Calculated properties

Compound & Space group & Case & experiment & Theory & Remark & Result \\
\hline
MnSSe & P2/m, #10 & - & - & rev-vdW-DF2 & - & net magnetic moment 0.90 μB per atom \\
rock-salt cesium chloride & Fm-3m, #225 & -2% axial strain in the [110] direction & unstrained CsCl (Fm-3m): volume 43.24 Å³/atom (diffraction) & PET-OMAD-S (machine-learned potential) & - & volume 40.6 Å³ per atom \\
NiPtCoFe & Pmmm, #47 & - & NiPtCoFe (alloy, Fm-3m): saturation moment per atom 1.452 μB (50 K, isothermal magnetization) & r²SCAN & - & net magnetic moment 1.48 μB per atom \\
MoW2S3Se3 & Cm, #8 & -0.8% isotropic strain within the (001) plane & - & PBE+D3(BJ) & - & lattice constant a 12.49 Å; lattice constant b 3.193 Å; lattice constant c 9.687 Å; density 8.014 g/cm³; mean distance to the nearest neighbour 2.442 Å; shortest distance from Se to its first shell of neighbours 2.520 Å \\
Ge2SbGaTe5 & P3m1, #156 & - & - & LDA & - & density of states within about 0.2 eV of the Fermi level 0.291 states/eV per atom \\
InGa2P3 & P3m1, #156 & - & - & PET-OMAD-S (machine-learned potential) & - & volume 21.9 Å³ per atom \\
Rb3AgO2 & R-3c & - & - & SevenNet-0 (machine-learned potential) & - & formation energy -0.91 eV per atom \\
SrCaF4 & P4/mmm & - & - & r2SCAN+D3(BJ) & doubtful: it includes the strain energy of another functional's geometry & formation energy -4.24 eV per atom \\
SnTiS4 & - & 2D slab, biaxial in-plane strain ε = -1.5% & - & MACE-MPA-0 (machine-learned potential) & - & lowest optical phonon at the zone centre (negative if imaginary) -105.4 cm⁻¹ \\
CoSc3C4 & Immm, #71 & [100] axis strained by -3%, remaining dimensions unchanged & unstrained CoSc3C4 (Immm): band gap 0 eV (a metal, no gap) & GGA-PBEsol & - & theoretical band gap 0.00 eV \\
PtTi & Pm-3m, #221 & in the TiFe lattice & - & GGA-PBE & - & mean distance to the nearest neighbour 2.555 Å; mean distance from the Pt site to its 8 nearest neighbours 2.555 Å \\
ZnMgSiO4 & I212121, #24 & - & - & GGA-PBEsol & - & longest distance from Mg to its first shell of neighbours 1.970 Å \\
CuTaS3 & Amm2 & - & CuTaS3 (Pnma): volume 19.80 Å³/atom (diffraction) & PET-OMat-S (machine-learned potential) & - & volume 18.1 Å³ per atom \\
CdHg2Se3 & P3m1 & - & - & MACE-MPA-0 (machine-learned potential) & - & shear modulus (Hill average) 12.92 GPa; Young's modulus (Hill average) 34.90 GPa; elastic constant C11 61.53 GPa; elastic constant C12 30.30 GPa; elastic constant C13 25.70 GPa; elastic constant C33 64.78 GPa \\
Sn3Mo2S10 & C2/m, #12 & -1.2% axial strain in the [010] direction & - & rev-vdW-DF2 & - & theoretical band gap 0.00 eV \\
BiInCa3Ba3O2 & P-4m2, #115 & - & - & LDA & doubtful & density of states within about 0.2 eV of the Fermi level 0.247 states/eV per atom \\
HgGe2Br6 & P-3m1, #164 & - & - & HSE & - & theoretical smallest direct gap 2.609 eV \\
In2B2AlP5 & Cm & - & - & SevenNet-l3i5 (machine-learned potential) & without LO-TO splitting & highest zone-center phonon frequency 723 cm⁻¹ \\
AlGa5P6 & P31m, #157 & - & - & GGA-PBEsol & - & theoretical smallest direct gap 1.422 eV \\
TiSiC2 & P3m1, #156 & - & - & PET-MAD-S 1.6 (machine-learned potential) & without LO-TO splitting & highest zone-center phonon frequency 873 cm⁻¹ \\
BiGe2SbS5 & - & 2D slab, biaxial in-plane strain ε = +0.75% & - & GGA-PBE & doubtful & electron affinity 5.09 eV \\
AlBN2 & P3m1, #156 & - & - & PET-OMAD-S (machine-learned potential) & - & volume 8.2 Å³ per atom \\
Mg5S4Se & R3m & - & - & PET-MAD-S 1.6 (machine-learned potential) & - & volume 23.4 Å³ per atom \\
Sn2CuPt & P-3m1, #164 & +1.6% isotropic strain within the (0001) plane & - & GGA-PBEsol & - & lattice constant a 4.195 Å; lattice constant c 5.147 Å; density 10.50 g/cm³; mean distance to the nearest neighbour 2.657 Å; shortest distance from Cu to its first shell of neighbours 2.574 Å; longest distance from Cu to its first shell of neighbours 2.744 Å \\
Rb2SeBr6 & Fm-3m, #225 & in the K2SeBr6 lattice & - & HSE06@PBE & - & theoretical band gap 2.42 eV \\
ordered Hg0.5Cd0.5S0.5Te0.5 & P-4m2, #115 & - & - & MACE-MPA-0 (machine-learned potential) & - & elastic constant C44 18.16 GPa; Poisson's ratio (Hill average) 0.345; longitudinal speed of sound in a polycrystal 2.983 km/s; transverse speed of sound in a polycrystal 1.449 km/s; elastic Debye temperature 153.4 K \\
Ga3As2Sb & I-4m2, #119 & - & - & PET-MAD-S 1.6 (machine-learned potential) & - & shear modulus (Hill average) 37.29 GPa; Young's modulus (Hill average) 92.18 GPa; elastic constant C11 114.2 GPa; elastic constant C12 19.76 GPa; elastic constant C13 40.84 GPa; elastic constant C33 92.41 GPa \\
Sn4C3Ge & P-43m, #215 & - & - & MACE-MPA-0 (machine-learned potential) & - & shear modulus (Hill average) 38.25 GPa; Young's modulus (Hill average) 102.0 GPa; elastic constant C11 134.7 GPa; elastic constant C12 85.36 GPa; elastic constant C44 51.32 GPa; Poisson's ratio (Hill average) 0.333 \\
Sb2Te3 (antimony tritelluride) & - & 2D slab & - & GGA-PBE & - & ionization potential 5.02 eV \\
ordered W0.5Mo0.5S1.5Se0.5 & P3m1, #156 & -2.25% isotropic strain within the (0001) plane & - & PBE+D3(BJ) & - & strain normal to the (0001) plane 0.804 % \\
Al3In3PAs5 & Cm, #8 & - & - & LDA & doubtful: it includes the strain energy of another functional's geometry & formation energy -0.34 eV per atom \\
MnMgNa2F7 & Imma, #74 & - & - & PBE+U & - & net magnetic moment 0.36 μB per atom \\